{"formula": "Li3Rh6SiGe2", "sg": "Immm", "xc": "TM", "remark": "doubtful: the cell isn't fully relaxed", "volume [Å^3/atom]": 12.3}
{"formula": "NaSr2SbO", "sg": "P4/mmm", "xc": "AM05", "volume [Å^3/atom]": 24.3}
{"formula": "TiSn3S3Se5", "sg": "P3m1", "case": "uniaxial [1-100] strain of -0.8%", "xc": "r²SCAN+D3(BJ)", "remark": "doubtful", "volume [Å^3/atom]": 24.0}
{"formula": "KAuS", "sg": "Cmcm", "experiment": "volume = 26.89 Å³/atom (diffraction)", "xc": "PET-OMAD-S (machine-learned potential)", "volume [Å^3/atom]": 26.9}